Ge1 La6 Pb2 in #38; GGA-PBEsol; calculated bandgap energy: 0.00 eV
C10H6S2 in #2, external pressure of 2 GPa; r2SCAN+D3(BJ); mean atomic volume: 9.9 Å³/atom [lab value: C10H6S2 (P-1) at ambient pressure: volume 11.80 Å³/atom (298 K, diffraction)]
ferric oxychloride (FeOCl), 2D form; HSEsol (remark: not the ground state); maximum atom-resolved spin moment: 4.192 μ_B
Al1 In2 N3 in #156, +0.5% strain applied along the [0001] axis; LAK; mean atomic volume: 14.3 Å³/atom
Hf1 Pb2 S4 in #55; r²SCAN; mean atomic volume: 25.2 Å³/atom
Co2O3 in Ia-3; vdW-DF-C09; formation energy: -1.22 eV/atom
O2 Sb2 Se1 in #71, external pressure of 1 GPa; r²SCAN; calculated bandgap energy: 0.00 eV
Cs1 Hg2 P1 in #141; GGA-PBEsol; density of states N(E) averaged over approximately EF ± 0.2 eV: 0.693 states/eV per atom
Al2 Sr2 Te5 in #164, constrained to the Ca2Al2Te5 lattice; HSE06+D3(BJ); calculated bandgap energy: 1.06 eV
Al4 Ca1 Mg4 N8 Sr1 in #1, (001) biaxial strain, ε = +2.25%; r2SCANh; calculated bandgap energy: 3.46 eV
Ti2WSn in Cmcm; vdW-DF3-opt2; density of states N(E) averaged over approximately EF ± 0.2 eV: 0.419 states/eV per atom
Br2 H1 Tl1 in #140, sheared by +3% between the [110] and [001] axes; r²SCAN; calculated bandgap energy: 2.75 eV
Pt2 S4 Se2 W1 in #156; MS2; density of states N(E) averaged over approximately EF ± 0.2 eV: 0.118 states/eV per atom
Ru1 S1 Zr6 in #2; HSE; density of states N(E) averaged over approximately EF ± 0.2 eV: 0.382 states/eV per atom
barium orthothiosilicate (Ba2SiS4) in #40; TM; directionally averaged hole effective mass (harmonic mean): 1.315 m₀
In4O3 in I4/mmm; OFR2; formation energy: -0.77 eV/atom